Calculated properties

## WMo (Ama2)
PBEsol results
density of states N(E) averaged over approximately EF ± 0.4 eV: 0.531 states/eV per atom

## ZnGeN2 (P3m1)
SevenNet-l3i5 (machine-learned potential) results
cell volume per atom: 12.0 Å³/atom
measured: ZnGeN2 (Pna21): volume = 11.40 Å³/atom (diffraction)

## Al3PN2 (110) surface (Cmc2_1), 5.0 Å film
LDA results
remark: doubtful: it includes the strain energy of another functional's geometry
surface energy per unit area: 1.46 J/m2

## MnPdTe2 (11-20) surface (P-3m1), 6.2 Å film
PW91 results
remark: doubtful: it includes the strain energy of another functional's geometry
surface energy per unit area: 0.51 J/m2

## AlIn3Sb3As (R3m)
PBEsol results
formation energy: -0.10 eV atom⁻¹

## CdHgS2 (R3m), I_S center (next to 1 Cd and 3 Hg), 1 in 14
r²SCAN results
substitutional energy: 0.50 eV

## CuAu-ordered GaAlAs2
r²SCAN results
cell volume per atom: 22.9 Å³/atom

## HfZr2TiSi4 (Pm), neutral O_i center, 32-atom cell
PBEsol results
density of states N(E) averaged over approximately EF ± 0.4 eV: 0.377 states/eV per atom